First-principles data

Within GGA-PBEsol, Sn2 Ta1 Ti3 (space group P-3m1) is found to have a ΔHf of -0.4 eV per atom. Br1 F1 Rb1 (space group I4/mmm) was studied in SevenNet-l3i5 (machine-learned potential), where its ΔHf equals -1.9 eV per atom. Within TM, Au1 V1 (space group P21/m) is found to have a ΔHf of 0.0 eV per atom. Li1 O5 P1 V1 (space group C2/m) was studied in DFT-LDA (remark: doubtful: it includes the strain energy of another functional's geometry), where its ΔHf equals -2.5 eV per atom. Within N12, Pb2 Se1 Sn1 Te2 (space group Immm) (remark: doubtful: it includes the strain energy of another functional's geometry) is found to have a ΔHf of -0.3 eV per atom. Ag4 Cd1 Sc5 (space group P4/mmm) was studied in r2SCAN+SOC, where its ΔHf equals -0.3 eV per atom. Within TM, C1 N1 Zr4 (space group Cmmm) is found to have a ΔHf of -1.0 eV per atom. B3 In3 N4 Sb2 (space group Amm2) was studied in SG4 (remark: doubtful: it includes the strain energy of another functional's geometry), where its ΔHf equals 0.2 eV per atom. Cd5Zn2Se7 (space group R3m) was studied in AM05 (remark: doubtful: it includes the strain energy of another functional's geometry), where its ΔHf equals -0.6 eV per atom. Co1 F6 Ti1 (space group Fm-3m) was studied in GGA-PBEsol, where its ΔHf equals -2.8 eV per atom. Within RPA@r2SCAN, delta′-Ti2N is found to have a ΔHf of -1.3 eV per atom. Experiment gives Ti2N (P42/mnm) a formation enthalpy of -397.4 kJ/mol (handbook value quoted as experimental). Within RPA@r2SCAN, Al1 Cu1 O5 Sc2 (space group P3m1) is found to have a ΔHf of -2.8 eV per atom. Within DFT-LDA, Sr2CdSb2 (space group Cmc21) (remark: doubtful: it includes the strain energy of another functional's geometry) is found to have a ΔHf of -0.9 eV per atom. Within DFT-LDA, BaAg2SiSe4 (space group I-42m) (remark: doubtful: it includes the strain energy of another functional's geometry) is found to have a ΔHf of -0.7 eV per atom. In4PAs2Sb (space group I-4) was studied in BLYP+D3 (remark: doubtful: it includes the strain energy of another functional's geometry), where its ΔHf equals -0.3 eV per atom. Within GGA-PBEsol, Ba4CoAu (space group C2/m) is found to have a ΔHf of 0.0 eV per atom. Within HSE06 hybrid DFT, ordered Hf0.5Zr0.5Ag4 (space group C2/m) is found to have a ΔHf of 0.0 eV per atom. Within TPSS, Cs1 Pb1 Sb1 (space group P63mc) is found to have a ΔHf of -0.3 eV per atom. Within r2SCAN meta-GGA, TaNbCo2 (space group P21/m) is found to have a ΔHf of -0.1 eV per atom. Ca3 O7 Ti2 (space group I4/mmm) was studied in HSE06 hybrid DFT (remark: doubtful: it includes the strain energy of another functional's geometry), where its ΔHf equals -3.2 eV per atom. When Ca3 O7 Ti2 (Cmc21) is measured, the formation enthalpy is -4004 kJ/mol (298 K). ordered Sn0.5Ge0.5C2 (space group Cm) was studied in GGA-PBEsol, where its ΔHf equals 0.7 eV per atom. Cd1 Fe1 Tl5 (space group Ama2) was studied in GAM (remark: doubtful: it includes the strain energy of another functional's geometry), where its ΔHf equals 0.5 eV per atom. Al1 In1 S2 Te1 (space group Cm) was studied in r2SCAN+D3(BJ), where its ΔHf equals -0.8 eV per atom. Within vdW-DF3-opt2, Ag1 Br6 Cu1 (space group R-3) is found to have a ΔHf of -0.3 eV per atom. Within r2SCAN+D3(BJ), Mo4 S1 Se6 Te1 (space group P1) is found to have a ΔHf of -0.6 eV per atom. Ta8Ru3Mg (space group P4/mmm) was studied in GGA-PBEsol, where its ΔHf equals -0.1 eV per atom. As1 F1 O1 (space group Pnma) was studied in rev-vdW-DF2, where its ΔHf equals -1.7 eV per atom. N1 Sc4 Zr1 (space group C2/c) was studied in GGA-PBEsol, where its ΔHf equals -0.6 eV per atom. Within r2SCAN meta-GGA, Hg4 Se1 Te4 Zn1 (space group Imm2) is found to have a ΔHf of -0.3 eV per atom. Within GAM, LuIn2 (space group P6/mmm) is found to have a ΔHf of -0.2 eV per atom. Within GGA-PBEsol, Ag1 Cd2 Ga1 S4 (space group I-42m) is found to have a ΔHf of -0.6 eV per atom. Within r2SCAN meta-GGA, Ag1 Au1 Br6 Li8 (space group Immm) is found to have a ΔHf of -1.4 eV per atom.